We ran r2SCAN+rVV10 on Mg2 Se4 Sn1 (space group Imma) and found that its volume is 24.8 Å³/atom. We ran r2SCAN+rVV10 on Mg2 Se1 Te1 (space group I-42d) and found that its volume is 29.5 Å³/atom. When Sr2RuO4 (distrontium ruthenate) (space group Pbam) is calculated with r2SCAN, the volume is 14.0 Å³/atom. Experiment gives Sr2RuO4 (I4/mmm) a volume of 13.64 Å³/atom (diffraction). When Ba1 Sc31 Se32 (space group P4/mmm) is calculated with r2SCAN, the volume is 20.8 Å³/atom. We ran r2SCAN on Li3Ti3Mo4Si4N16 (space group P3m1) and found that its volume is 10.0 Å³/atom. When Ca9Y2O12 (space group Cmcm) is calculated with HSE06, the volume is 13.9 Å³/atom. We ran r2SCAN on Ca1 Cu1 F3 S1 Sr1 (space group P4/nmm) and found that its volume is 15.5 Å³/atom. We ran r2SCAN+rVV10 on S5 Te1 W3 (space group C2/m) and found that its volume is 19.5 Å³/atom. When Be4Si3BC3N (space group R3m) is calculated with r2SCAN, the volume is 8.7 Å³/atom. We ran r2SCAN on Fe1 Pt2 Zn1 (space group I4/mmm) and found that its volume is 14.1 Å³/atom. We ran r2SCAN on Cs2 Pb1 Te2 (space group P-1) and found that its volume is 53.9 Å³/atom. When Ni1 S1 Se1 (space group Pmn2_1) is calculated with r2SCAN+rVV10, the volume is 16.9 Å³/atom. We ran r2SCAN+rVV10 on Cl2 H6 Li3 O6 Sb1 (space group P321) and found that its volume is 11.2 Å³/atom. When Se3 Si1 V1 (space group R-3) is calculated with r2SCAN+rVV10, the volume is 22.1 Å³/atom. When Ga2 Ni7 O10 (space group P1) is calculated with r2SCAN+U, the volume is 9.5 Å³/atom. When Rb3Mg4Au3Sb2O12 (space group C2/m) is calculated with r2SCAN, the volume is 13.6 Å³/atom.